formula, symmetry, case, theory, remark, result, observed
PtIrMo6, "Pm-3, #200", -, TPSS, -, density of states within about 0.2 eV of the Fermi level 1.194 states/eV per atom, -
cubic BiRbO3, -, using the CsBiO3 cell parameters, SCAN, -, density of states within about 0.2 eV of the Fermi level 0.437 states/eV per atom, -
Mn2SeTe, R3m, on the lattice of Zn2SeTe, PBE, -, density of states within about 0.2 eV of the Fermi level 0.609 states/eV per atom; mean Fermi velocity 2.119 10⁵ m/s; spin polarisation near the Fermi level -44.70 %; largest spin moment on one atom 4.269 μB, -
TaScB4, "Pmmm, #47", -, r²SCAN, -, density of states within about 0.2 eV of the Fermi level 0.110 states/eV per atom, -
TaGe, "P63/mmc, #194", -, PBEsol, -, density of states within about 0.2 eV of the Fermi level 0.485 states/eV per atom, -
B11 AgZr, "P4/nmm, #129", "ε_biax = -1.5% in the (100) plane, all other strains zero", LDA, -, "density of states within about 0.2 eV of the Fermi level 0.542 states/eV per atom; mean Fermi velocity 5.124 10⁵ m/s; energy relative to the unstrained cell 7.977 meV/atom; mean in-plane stress, positive in tension -4.621 GPa", -
Heusler SnFeRu2, -, "ε_biax = +2.4% in the (001) plane, all other strains zero", PBEsol, -, "density of states within about 0.2 eV of the Fermi level 0.674 states/eV per atom; mean Fermi velocity 3.339 10⁵ m/s; spin polarisation near the Fermi level 54.15 %; largest spin moment on one atom 3.114 μB; energy relative to the unstrained cell 23.48 meV/atom; mean in-plane stress, positive in tension 10.51 GPa", "unstrained SnFeRu2 (Fm-3m): ordered moment 3.16 μB (for Fe, 15 K, neutron powder diffraction)"
Al2NiRh, "P4/mmm, #123", -, RPBE, -, density of states within about 0.2 eV of the Fermi level 0.439 states/eV per atom; mean Fermi velocity 4.632 10⁵ m/s, -
InCuNiCo, "F-43m, #216", using the CoNiCuAl cell parameters, RPBE, doubtful, density of states within about 0.2 eV of the Fermi level 1.211 states/eV per atom; spin polarisation near the Fermi level -54.15 %, -
NbTiZrN3, "Imm2, #44", uniaxial strain ∥ [100]: -0.75%, PBE, -, "density of states within about 0.2 eV of the Fermi level 0.407 states/eV per atom; energy relative to the unstrained cell 0.744 meV/atom; uniaxial stress, positive in tension -2.850 GPa", -
ZnZr2, "I4/mmm, #139", -, PBE, -, density of states within about 0.2 eV of the Fermi level 1.082 states/eV per atom; mean Fermi velocity 3.311 10⁵ m/s, -
Ni3Mg2P, "R-3m, #166", uniaxial strain ∥ [0001]: +1%, PW91, -, density of states within about 0.2 eV of the Fermi level 0.518 states/eV per atom, -